Computed values

Formula, Space group, System, Theory, Remark, Result, expt.
Cs₂O (112̄0) surface, R3̄m, d_slab = 10.7 Å, SevenNet-l3i5 (machine-learned potential), -, E_surf 0.23 J m-2, -
Hf₂N₂S (112̄0) surface, P6₃/mmc, d_slab = 3.6 Å, SevenNet-l3i5 (machine-learned potential), -, E_surf 1.16 J m-2, -
Mg2ZnO3, P-3m1, "neutral O vacancy (next to 3 Mg and 3 Zn), 24-atom cell", HSE06@PBE, -, calculated largest gap near E_F 2.962 eV; calculated highest occupied to lowest unoccupied eigenvalue gap 2.962 eV, -
Cu, -, "slab model of the (111) surface, thickness: approx. 10 Å", GGA-PBE, -, electronic density of states near the Fermi level (within about 0.2 eV) 0.318 states/eV per atom, -
α-cristobalite SiO₂, -, "neutral Si vacancy (V_Si), O-rich limit, 24-atom supercell", LDA, -, defect formation energy 7.06 eV, -
monoclinic As₂Te₃, -, "nanosheet, 2 monolayers", r²SCAN, -, calculated minimum vertical band gap 0.742 eV, "bulk As2Te3 (monoclinic, C2/m): band gap = 1.0 eV (0 K)"
HfZrN₂, P6̄m2, -, GGA-PBEsol, -, lattice parameter along the a axis 3.142 angstrom; unit cell dimension c 5.412 angstrom, -
LiBC, P6₃/mmc, -, GGA-PBE, -, lattice parameter along the a axis 2.749 angstrom; unit cell dimension c 7.023 angstrom, "a = 2.75, c = 7.05 Å (hexagonal layered, powder, laboratory X-ray diffraction)"
WGeSi, I4mm, -, r2SCAN+SOC, -, electronic density of states near the Fermi level (within about 0.4 eV) 0.159 states/eV per atom, -
cubic CsHgCl₃, Pm3̄m, -, TPSS, -, calculated VBM–CBM gap 0.00 eV, -
SnBiSbTe4, R3m, "sheet, 2 layers", GGA-PBE, -, calculated VBM–CBM gap 0.44 eV, -
Sb2MnFeO6, R3, -, PET-OMat-S (machine-learned potential), not the ground state, largest normal-mode wavenumber at the simulation cell's Brillouin-zone center 606.3 cm^-1, -
PdNiSi2, Pmn21, "In substituting for Si (site 2 of 2), 1 in 16", GGA-PBEsol, doubtful: it includes the strain energy of another functional's geometry, substitution energy E_sub 0.82 eV, -
Ge₃C (112̄0) surface, P6̄m2, d_slab = 7.2 Å, r²SCAN, doubtful: it includes the strain energy of another functional's geometry, E_surf 0.08 J m-2, -
NaCl-type CaSe, -, "substitutional Bi impurity at the Ca site (Bi_Ca), 1 in every 16 substituted", GGA-PBEsol, -, calculated largest gap near E_F 2.053 eV; calculated highest occupied to lowest unoccupied eigenvalue gap 0.000 eV, "undoped CaSe (NaCl type, Fm-3m): band gap = 3.85 eV (single crystal, 2 K, indirect, X conduction band to Γ valence band)"
HfZrSe4, C2/m, "sheet, 1 layer", PBE+D3(BJ), -, CBM depth below vacuum 5.09 eV, -
ZrSiTe, P4/nmm, "nanosheet, 2 monolayers", r2SCAN+D3(BJ), -, cleavage energy E_cl 0.51 J m-2, -
InSn, -, "slab model of the (010) surface, ≈10-Å-thick layer, film plane {110} in the underlying cubic frame", PBE+D3, doubtful, electronic density of states near the Fermi level (within about 0.2 eV) 0.463 states/eV per atom, -
2H-CuAlO2, P63/mmc, -, AM05, -, calculated largest gap near E_F 1.938 eV; calculated highest occupied to lowest unoccupied eigenvalue gap 1.938 eV, -
CuGaTe₂, R3m, "substitutional P impurity at the Te site (P_Te) (next to 1 Cu and 3 Ga), with 25% phosphorus", r²SCAN, -, electronic density of states near the Fermi level (within about 0.4 eV) 0.257 states/eV per atom, -
Si₂CGe (112̄0) surface, P3m1, d_slab = 3.4 Å, MACE-MPA-0 (machine-learned potential), -, E_surf 0.63 J m-2, -
V₅S₄, I4/m, "substitutional N impurity at the S site (N_S), 1 in every 12 substituted", r²SCAN, -, lattice parameter along the a axis 8.869 angstrom; unit cell dimension c 3.142 angstrom; average nearest-neighbor distance at the 6-coordinate dopant site 2.150 angstrom; change in cell volume per atom -2.148 %, -
Ga₃Al₂As₄Sb (112̄0) surface, R3m, d_slab = 8.2 Å, GGA-PBEsol, -, average nearest-neighbour interatomic distance 2.465 angstrom; z_max − z_min of the slab's atomic positions 7.365 angstrom; shortest nearest-neighbor distance 2.427 angstrom, -
BiRuO₃, R3c, "substitutional P impurity at the O site (P_O), with 16.7% phosphorus", GGA-PBEsol, doubtful: this method may have relaxed the cell to another structure than the given one, electronic density of states near the Fermi level (within about 0.4 eV) 0.630 states/eV per atom, -